DFT results

We ran DFT (r2SCAN) on CsSrIrH6 (F-43m) (remark: without LO-TO splitting) and found that its highest-frequency Γ mode without LO–TO splitting is 2011 cm⁻¹.

When tetragonal zircon BiVO4 (I4_1/amd) (+2.25% biaxial strain in (001), no Poisson relaxation) is calculated with PET-OMAD-S (machine-learned potential) (remark: without LO-TO splitting), the highest-frequency Γ mode without LO–TO splitting is 821 cm⁻¹. As measured, unstrained BiVO4 (I41/amd) has a highest zone-centre phonon of 858 cm⁻¹ (Raman).

We ran HISS on RhSb (P6_3/mmc) (remark: without LO-TO splitting) and found that its highest-frequency Γ mode without LO–TO splitting is 260 cm⁻¹.

When Na2LaO6I (R-3) (-2% biaxial strain in the (11-20) plane) is calculated with DFT (PBEsol) (remark: without LO-TO splitting), the highest-frequency Γ mode without LO–TO splitting is 745 cm⁻¹.

We ran N12 on Ti3TaNb2W3Al3 (Imm2) ((001) plane strained biaxially by +2%) (remark: without LO-TO splitting) and found that its highest-frequency Γ mode without LO–TO splitting is 393 cm⁻¹.

When La4CuZn (P4/mmm) is calculated with hybrid DFT (HSE06) (remark: without LO-TO splitting), the highest-frequency Γ mode without LO–TO splitting is 125 cm⁻¹.

When Nb3Zn (Pm-3m) (in the Zr3Zn lattice) is calculated with WC (remark: without LO-TO splitting), the highest-frequency Γ mode without LO–TO splitting is 173 cm⁻¹.

When Ni2AgGa (I4/mmm) is calculated with DFT (r2SCAN) (remark: without LO-TO splitting), the highest-frequency Γ mode without LO–TO splitting is 248 cm⁻¹.

We ran DFT (LDA) on Y2NiGa (P4/mmm) (remark: without LO-TO splitting) and found that its highest-frequency Γ mode without LO–TO splitting is 180 cm⁻¹.

When Ba3SrTa2O9 (P-3m1) (+2.4% biaxial strain in the (10-10) plane, other dimensions held) is calculated with HISS (remark: without LO-TO splitting), the highest-frequency Γ mode without LO–TO splitting is 847 cm⁻¹.

We ran PET-OMAD-S (machine-learned potential) on LuCuGa (P6_3/mmc) (remark: without LO-TO splitting) and found that its highest-frequency Γ mode without LO–TO splitting is 206 cm⁻¹.

We ran DFT (r2SCAN) on PtMn (Pm-3m) (remark: not the ground state; without LO-TO splitting) and found that its highest-frequency Γ mode without LO–TO splitting is 204 cm⁻¹.

We ran optB88-vdW on SrAg2Se2 (P-3m1) (remark: without LO-TO splitting) and found that its highest-frequency Γ mode without LO–TO splitting is 159 cm⁻¹.

We ran DFT (PBEsol) on Au2AlGaS4 (I-4) (remark: without LO-TO splitting) and found that its highest-frequency Γ mode without LO–TO splitting is 420 cm⁻¹.

When BaSiF6 (R-3m) (under uniaxial strain of +3% in the [0001] direction) is calculated with DFT (LDA) (remark: without LO-TO splitting), the highest-frequency Γ mode without LO–TO splitting is 731 cm⁻¹.

We ran PET-OMat-S (machine-learned potential) on Li3BN2 (P42/mnm) (at 5 GPa) (remark: without LO-TO splitting) and found that its highest-frequency Γ mode without LO–TO splitting is 1726 cm⁻¹.